ZnS [P3m1], -0.5% biaxial strain in the (10-10) plane by HSE06 hybrid DFT => lattice constant c 24.96 Å, density 4.075 g/cm³, mean distance to the nearest neighbour 2.344 Å, shortest distance from S to its first shell of neighbours 2.343 Å, longest distance from S to its first shell of neighbours 2.348 Å, strain normal to the (10-10) plane 0.405 % [lab value: unstrained ZnS (phase not stated): density 4.09 g/cm³ (300 K)]
Cl6InTl2Y [No. 146] by DFT (PBEsol) (remark: doubtful) => lattice constant c 19.27 Å
CaC2-type barium peroxide, uniaxially strained by -1% along [100] by r2SCAN meta-GGA (remark: doubtful: two programs disagree under PBEsol) => lattice constant c 6.867 Å [lab value: unstrained BaO2 (CaC2 type, I4/mmm): c = 6.841 Å]
ClF2K [No. 166] by r2SCAN meta-GGA (remark: doubtful: two programs disagree under PBEsol) => lattice constant c 16.80 Å
In2GaF5 [I4mm], +2% uniaxial strain along [110] by r2SCAN+rVV10 (remark: doubtful) => lattice constant c 8.788 Å, shortest distance from Ga to its first shell of neighbours 1.791 Å
MgTaAu2 [Pmmm] by DFT (PBEsol) (remark: doubtful) => lattice constant c 7.808 Å
FSe2 [No. 12] by r2SCAN+D3(BJ) (remark: doubtful) => lattice constant c 7.819 Å
GaSSeTl [No. 186] by r2SCAN+D3(BJ) (remark: doubtful) => lattice constant c 16.30 Å
AsBaHHg [No. 129], (001) in-plane biaxial strain of -1.5% by DFT (PBEsol) (remark: doubtful) => lattice constant c 8.683 Å
Mg3BN3 [P63/mmc], -0.8% biaxial strain in the (10-10) plane by HSE06 hybrid DFT => lattice constant c 15.89 Å, density 2.433 g/cm³, mean distance to the nearest neighbour 1.729 Å, shortest distance from N to its first shell of neighbours 1.334 Å, longest distance from N to its first shell of neighbours 2.040 Å, strain normal to the (10-10) plane 0.704 % [lab value: Mg3BN3 (hexagonal, Mg3BN3(I), low-pressure phase, P63/mmc): density 2.4 g/cm³ (calculated from lattice parameters); unstrained Mg3BN3 (P63/mmc): a = 3.545, c = 16.035 Å (diffraction)]
Rb2ZnGeSe4 [I-42m], -3% biaxial strain in the (100) plane by r2SCAN meta-GGA => lattice constant c 6.424 Å, density 4.755 g/cm³, mean distance to the nearest neighbour 2.598 Å, shortest distance from Zn to its first shell of neighbours 2.487 Å, longest distance from Zn to its first shell of neighbours 2.487 Å, strain normal to the (100) plane 1.797 %
Ge2O3 [R-3] by r2SCAN+rVV10 (remark: doubtful: two programs disagree under rVV10) => lattice constant c 19.57 Å
hexagonal Ni3Sn, uniaxially strained by -2.4% along [1-100] by r2SCAN meta-GGA => lattice constant c 4.230 Å, density 9.860 g/cm³, mean distance to the nearest neighbour 2.506 Å, shortest distance from Sn to its first shell of neighbours 2.580 Å, longest distance from Sn to its first shell of neighbours 2.648 Å, mean transverse strain 0.735 % [lab value: unstrained Ni3Sn (Mg3Cd type (D0_19), low-temperature form, P63/mmc): a = 5.286, c = 4.242 Å]
Br3ClCsCu2Tl [No. 1], (001) in-plane biaxial strain of +2.4% by r2SCAN meta-GGA (remark: doubtful: two programs disagree under PBEsol) => lattice constant c 7.093 Å
F2Ga2MoO8W [No. 115], uniaxially strained by +1.6% along [100] by HSE06 hybrid DFT => lattice constant c 4.007 Å, density 5.227 g/cm³, mean distance to the nearest neighbour 1.808 Å, shortest distance from F to its first shell of neighbours 1.939 Å, longest distance from F to its first shell of neighbours 2.069 Å, mean transverse strain -0.501 %
F2O6P2Zr [No. 164], (0001) in-plane biaxial strain of +1% by r2SCAN+D3(BJ) (remark: doubtful) => lattice constant c 5.683 Å, strain normal to the (0001) plane -2.170 %
Fr4AgAu3S4 [C2/m] by r2SCAN meta-GGA (remark: doubtful: two programs disagree under PBEsol) => lattice constant c 8.859 Å
cristobalite-type germanium dioxide [No. 92], (100) in-plane biaxial strain of -1.5% by r2SCAN meta-GGA => lattice constant c 7.006 Å, density 4.038 g/cm³, mean distance to the nearest neighbour 1.744 Å, shortest distance from Ge to its first shell of neighbours 1.743 Å, longest distance from Ge to its first shell of neighbours 1.746 Å, strain normal to the (100) plane 0.441 % [lab value: unstrained GeO2 (tetragonal, P42/mnm): density 6.239 g/cm³ (298 K); unstrained GeO2 (α-cristobalite type, P41212): a = 4.99, c = 7.06 Å]
GaIr2Mg [No. 123], (100) in-plane biaxial strain of -0.75% by r2SCAN meta-GGA => lattice constant c 3.036 Å, density 14.27 g/cm³, mean distance to the nearest neighbour 2.613 Å, shortest distance from Mg to its first shell of neighbours 2.613 Å, longest distance from Mg to its first shell of neighbours 2.636 Å, strain normal to the (100) plane 0.560 %
As4CdMgSi2 [No. 82], uniaxially strained by -2.4% along [110] by r2SCAN meta-GGA => lattice constant c 10.98 Å, density 4.363 g/cm³, mean distance to the nearest neighbour 2.417 Å, shortest distance from Mg to its first shell of neighbours 2.585 Å, longest distance from Mg to its first shell of neighbours 2.602 Å, mean transverse strain 0.762 %
MgSiTe4Tl2 [No. 121], uniaxially strained by -1.5% along [100] by HSE06 hybrid DFT => lattice constant c 7.036 Å, density 6.273 g/cm³, mean distance to the nearest neighbour 2.814 Å, shortest distance from Mg to its first shell of neighbours 2.817 Å, longest distance from Mg to its first shell of neighbours 2.817 Å, mean transverse strain 0.418 %
Al3GaN4 [No. 166], uniaxially strained by +0.75% along [1-100] by r2SCAN meta-GGA => lattice constant c 28.30 Å, density 5.014 g/cm³, mean distance to the nearest neighbour 2.031 Å, shortest distance from Al to its first shell of neighbours 2.020 Å, longest distance from Al to its first shell of neighbours 2.048 Å, mean transverse strain -0.125 %
NiPtF6 [R-3], -1.5% biaxial strain in the (10-10) plane by HSE06 hybrid DFT => lattice constant c 13.41 Å, density 6.188 g/cm³, mean distance to the nearest neighbour 1.939 Å, shortest distance from Pt to its first shell of neighbours 1.930 Å, longest distance from Pt to its first shell of neighbours 1.932 Å, strain normal to the (10-10) plane 1.322 % [lab value: unstrained NiPtF6 (LiSbF6 type, R-3): a = 4.94, c = 13.69 Å (powder), density 6.35 g/cm³ (powder)]
Al3B2As5 [R3m], -1.2% biaxial strain in the (10-10) plane by HSE06 hybrid DFT => lattice constant c 46.36 Å, density 4.221 g/cm³, mean distance to the nearest neighbour 2.225 Å, shortest distance from B to its first shell of neighbours 2.048 Å, longest distance from B to its first shell of neighbours 2.272 Å, strain normal to the (10-10) plane 0.699 %
Cl4F2K2Si [No. 12] by r2SCAN meta-GGA (remark: doubtful: two programs disagree under PBEsol) => lattice constant c 6.811 Å
tetragonal PbTiO3 [P4mm], -0.75% uniaxial strain along [110] by r2SCAN meta-GGA (remark: doubtful: two programs disagree under PBEsol) => lattice constant c 4.436 Å [lab value: unstrained PbTiO3 (tetragonal, P4mm): a = 3.904, c = 4.151 Å]
AuCa2Co3 [No. 166], (10-10) in-plane biaxial strain of -1% by r2SCAN meta-GGA => lattice constant c 13.79 Å, density 7.434 g/cm³, mean distance to the nearest neighbour 2.700 Å, shortest distance from Co to its first shell of neighbours 2.501 Å, longest distance from Co to its first shell of neighbours 3.295 Å, strain normal to the (10-10) plane 0.734 %
delafossite silver indium oxide [No. 166], uniaxially strained by -1% along [11-20] by DFT (PBEsol) => lattice constant c 18.87 Å, density 7.288 g/cm³, mean distance to the nearest neighbour 2.092 Å, shortest distance from In to its first shell of neighbours 2.168 Å, longest distance from In to its first shell of neighbours 2.178 Å, mean transverse strain 0.260 % [lab value: unstrained AgInO2 (R-3m): a = 3.277, c = 18.878 Å (diffraction)]
La4Ti3O12 [R-3], -1.2% biaxial strain in the (11-20) plane by r2SCAN meta-GGA => lattice constant c 25.90 Å, density 6.421 g/cm³, mean distance to the nearest neighbour 2.013 Å, shortest distance from Ti to its first shell of neighbours 1.853 Å, longest distance from Ti to its first shell of neighbours 2.106 Å, strain normal to the (11-20) plane 0.861 % [lab value: unstrained La4Ti3O12 (12R, R-3): a = 5.551, c = 26.178 Å]
hydrogen fluoride [No. 36], at 1 GPa by HSE06+D3 => lattice constant c 4.055 Å, density 2.033 g/cm³, mean distance to the nearest neighbour 0.984 Å, mean distance from the F site to its first shell of neighbours 0.984 Å [lab value: HF (solid, Cmc21) at ambient pressure: density 1.749 g/cm³ (82 K)]
As2In3N [No. 156], (10-10) in-plane biaxial strain of -2% by r2SCAN meta-GGA => lattice constant c 9.870 Å, density 6.007 g/cm³, mean distance to the nearest neighbour 2.385 Å, shortest distance from In to its first shell of neighbours 2.149 Å, longest distance from In to its first shell of neighbours 2.605 Å, strain normal to the (10-10) plane 2.178 %
MnCo3Ga4 [P4/mmm] by r2SCAN meta-GGA (remark: doubtful) => lattice constant c 12.02 Å